First-principles data

| Compound | Space group | System | Theory | Remark | Result | experimental value |
|---|---|---|---|---|---|---|
| molybdenum diboride (MoB2) | P63/mmc, #194 | - | PBEsol | - | E_f -0.5 eV atom⁻¹ | MoB2 (phase not stated): formation enthalpy -23 kcal/mol, or -0.332 eV/atom (298 K) |
| hafnium titanate (HfTiO4) | Pmmm, #47 | under uniaxial strain of +0.75% in the [010] direction | PBE | doubtful | m_e* 1.02 m_0 | - |
| AlGa3O6 | R3, #146 | under biaxial strain of +1.6% in the (10-10) plane, other dimensions fixed | HSE06@PBE | - | calculated E_g 4.7 eV | Al0.5Ga1.5O3 (alloy, monoclinic beta, C2/m): band gap 5.15 eV (film, XPS energy loss onset) |
| ZrTiPd2Si4 | Pm, #6 | under biaxial strain of +2% in the (100) plane, other dimensions fixed | r2SCAN | - | near-Fermi-level density of states (DOS, window half-width ≈ 0.2 eV) 0.272 states/eV per atom; strain energy per atom 10.73 meV per atom; avg. in-plane stress (+ = tension) 5.317 GPa | - |
| BaMoO3 | Cmcm | - | PBEsol | - | calculated density 6.839 g cm⁻³; average nearest-neighbor distance 2.147 angstrom; unit cell dimension a 3.276 angstrom; b-axis length 10.82 angstrom; c-axis length 7.710 angstrom; average nearest-neighbor distance at the 8-coordinate Ba site 2.739 angstrom | BaMoO3 (cubic perovskite, Pm-3m): density 7.08 g/cm³ (theoretical density) |
| PbZnSSe | P3m1 | - | PBEsol | doubtful | reciprocal of the direction-averaged inverse hole effective mass 0.556 m_0 | - |
| GaCl3 | - | sheet | HSE06 | - | CBM depth below vacuum 3.4 eV | - |
| Mg2SSe | Cm, #8 | - | vdW-DF-C09 | - | volume per atom 25 Å³/atom | - |